Simulation summary

| Crystal | Space group | System | Method | Remark | Result | experiment |
|---|---|---|---|---|---|---|
| CuLaOS | No. 129 | (100)-oriented surface, 3.9 Å thick | r2SCAN | - | conduction band minimum below the vacuum level 2.69 eV | - |
| WMoSe2Te2 | P3m1 | neutral Te vacancy (next to 3 Mo), 24-atom cell, from the pure elements | rev-vdW-DF2 | - | defect formation enthalpy ΔHf 2.47 eV | - |
| Sc2Se2Te | R3m | sheet, 2 layers | rev-vdW-DF2 | doubtful | conduction band minimum below the vacuum level 5.29 eV | - |
| NaCl-type SnSe | - | (110)-oriented surface, 12.6 Å thick | PBEsol | - | ionization potential 4.41 eV | SnSe (orthorhombic (GeS-type, Pnma)): ionisation energy = 4.92 eV ((100) face, XPS secondary cut-off) |
| TiO | No. 189 | - | LDA | doubtful | DOS within ~0.2 eV of EF 0.135 states/eV per atom | - |
| ThSi2-type BaGe2 | - | - | PBE | doubtful: it includes the strain energy of another functional's geometry | formation energy -0.58 eV/atom | - |
| B1 SrSe | - | (110)-oriented surface, 8.8 Å thick | LAK | - | ionization potential 4.45 eV | - |
| CrMo2 | No. 139 | (110)-oriented surface, 10.9 Å thick | PET-OMat-S (machine-learned potential) | - | specific surface energy 2.76 J m⁻² | - |
| Si2C | No. 227 | (001)-oriented surface, 4.0 Å thick | r2SCAN | - | specific surface energy 0.65 J m⁻² | - |
| MoWGe2Si2 | No. 38 | - | PET-OMat-S (machine-learned potential) | - | formation energy -0.19 eV/atom | - |
| Cu2Ni3Co2 | No. 160 | (11-20)-oriented surface, 5.0 Å thick | EAM (force field) | - | specific surface energy 2.01 J m⁻² | - |
| ZnTi2 | - | thin (001)-oriented layer, t ≈ 11 Å, outermost Ti atoms replaced with Hf | r2SCAN | - | DOS within ~0.2 eV of EF 0.665 states/eV per atom; spin polarisation of the electronic states near the Fermi level 20.21 %; largest local magnetic moment (spin contribution) 0.175 μB | - |
| Fe | Fm-3m | (001) surface, 8.5 Å film | r2SCAN | doubtful | work function 4.98 eV | Fe (Im-3m): work function = 4.4 eV ((001) face, approximate value) |
| Pb2Sn2Ge4SeS7 | No. 8 | - | rVV10 | - | mass density 5.257 g/cm³; nearest-neighbor distance averaged over all atoms 2.547 Å; a-axis length 8.858 Å; unit-cell edge length b 7.916 Å; cell parameter along the c axis 12.06 Å; ∠(a, c) of the conventional cell 111.5 degrees | - |
| MgCaSi | No. 187 | (11-20)-oriented surface, 4.6 Å thick | PBEsol | - | work function 3.28 eV | - |
| In2SeS | No. 156 | isolated sheet, 1 ML | HSE06 | doubtful | ionization potential 6.82 eV | - |
| Bi4PbTe7 | No. 164 | neutral native lead interstitial, 36-site supercell, all Δμ = 0 relative to the elemental phases | r2SCAN+rVV10 | doubtful: it includes the strain energy of another functional's geometry | defect formation enthalpy ΔHf 1.53 eV | - |
| FeNi | No. 187 | (11-20)-oriented surface, 7.4 Å thick | PBEsol | - | work function 4.34 eV | - |
| RhLaGe3 | No. 107 | (100)-oriented surface, 6.6 Å thick | LDA | doubtful: it includes the strain energy of another functional's geometry | specific surface energy 1.25 J m⁻² | - |
| Al3In3SbP2As3 | No. 157 | tin-on-aluminum substitution, 1-in-9 replacement | PBEsol | doubtful | energy of substitution 1.21 eV | - |
| Al5Zn2 | No. 12 | neutral vacancy on the aluminum sublattice (next to 10 Al and 2 Zn), 35-atom simulation cell | PBEsol | - | DOS within ~0.4 eV of EF 0.385 states/eV per atom | - |
| SnZnAsSb | No. 160 | (11-20)-oriented surface, 4.3 Å thick | PBEsol | - | conduction band minimum below the vacuum level 4.27 eV | - |
| Li2ScAg2 | C2/m | (110) surface, 10.4 Å film | PBEsol | - | specific surface energy 1.04 J m⁻² | - |
| L12 Ag3Mg | Pm-3m | (111) surface, 9.6 Å film | PBE | doubtful: the k-mesh, or the interpolation on it, may be too coarse | specific surface energy 0.78 J m⁻² | - |